Within SevenNet-0 (machine-learned potential), FeCo₂NiN [P4/mmm, #123] (remark: without LO-TO splitting) is found to have a highest phonon wavenumber at q = 0 (without LO–TO splitting) of 560 cm^-1. TiAu₃In₂ [P4/mmm, #123] was studied in PBEsol, where its bulk modulus B0 equals 113 GPa. Within r²SCAN+rVV10, Bi2As2STe5 [R3m] is found to have a cell volume per atom of 30 Å³ per atom. CsTiO₆Br [P312, #149] was studied in MACE-MPA-0 (machine-learned potential), where its E_form equals -1.2 eV/atom. Within r²SCAN, HfTi2V6Mn3 [Immm] (-2.4% biaxial strain in the (001) plane) is found to have a cell volume per atom of 13 Å³ per atom. Within PBEsol, Ti₃AuN [P6₃/mmc, #194] is found to have a DOS near EF (about ±0.2 eV) of 0.856 states/eV per atom, a Hill shear modulus of 77.94 GPa, a polycrystalline Young's modulus (Hill) of 203.0 GPa, a C11 of 301.0 GPa, a C12 of 120.3 GPa and a C13 of 95.29 GPa. Within PBE0, Ga3AlAs4 [R3m] is found to have a calculated band-gap energy of 2.1 eV. Experimentally, Ga0.75Al0.25As (alloy, F-43m) has a band gap of 1.81 eV (film, 300 K, direct, reflectivity). Ta₄CO₃ [Pm3̄m, #221] was studied in HSE06, where its calculated band-gap energy equals 0.0 eV. TaVB₄ [P6/mmm, #191] was studied in PET-OMAD-S (machine-learned potential), where its Hill shear modulus equals 198.8 GPa, its polycrystalline Young's modulus (Hill) equals 473.2 GPa, its C11 equals 554.0 GPa, its C12 equals 89.21 GPa, its C13 equals 162.1 GPa and its C33 equals 371.2 GPa. Within PBEsol, CaIn₂PbBr₆ [R3, #146] is found to have a static dielectric constant ε0 of 14. CuAu-type InMg was studied in HSE06, where its calculated band-gap energy equals 0.0 eV. Within PBEsol, Hf₄CN₂ [I4̄m2, #119] is found to have a bulk modulus B0 of 229 GPa. NbMoSe₃Te [P3m1, #156] was studied in HSE06+D3(BJ), where its DOS near EF (about ±0.2 eV) equals 0.367 states/eV per atom. Rb₂N₃I [P4/mbm, #127] was studied in HSE06, where its a-axis lattice constant equals 6.340 Å, its lattice parameter c equals 8.170 Å, its ρ equals 3.437 g/cc and its mean nearest-neighbour distance equals 2.274 Å. Mn₄Pd₃Cu [P4/mmm, #123] was studied in PBEsol (remark: not the ground state), where its bulk modulus B0 equals 145 GPa. AuAlSe₂ [I4̄2d, #122] was studied in MACE-MPA-0 (machine-learned potential), where its E_form equals -0.5 eV/atom. Within r²SCAN+SOC, Pd₃Ag [R3̄m, #166] is found to have a cell volume per atom of 15 Å³ per atom. Within PBEsol, NbCoCuAl [F4̄3m, #216] is found to have a bulk modulus B0 of 194 GPa. Within HSEsol, YAg₂Zn₂ [I4/mmm, #139] (+2.4% biaxial strain in (110), no Poisson relaxation) is found to have a DOS near EF (about ±0.2 eV) of 0.450 states/eV per atom, an energy difference ΔE with respect to the unstrained lattice of 13.19 meV per atom and an average in-plane stress (σxx + σyy)/2 (tensile > 0) of 4.312 GPa. SrNiPtZn₂ [Cmcm, #63] was studied in HSE06 (remark: doubtful), where its DOS near EF (about ±0.2 eV) equals 0.233 states/eV per atom. Within r²SCAN, In₂O₃ [C2/m, #12] (remark: without LO-TO splitting) is found to have a highest phonon wavenumber at q = 0 (without LO–TO splitting) of 644 cm^-1. Measurements on In2O3 (Ia-3) find a highest zone-centre phonon of 636 cm⁻¹ (at 10 K, by Raman spectroscopy, on a single crystal). Within PBEsol, Ta₂NbSi₆ [C222, #21] is found to have an E_form of -0.6 eV/atom. Ru₄PtNi [Cmmm, #65] (cell parameters taken from Fe₄PtNi) was studied in PBEsol (remark: without LO-TO splitting), where its highest phonon wavenumber at q = 0 (without LO–TO splitting) equals 314 cm^-1. Within r²SCAN, Au₂B [P6₃/mmc, #194] (cell parameters taken from Pt₂B) is found to have a ρ0λ along c of 7.696 10⁻¹⁶ Ω m².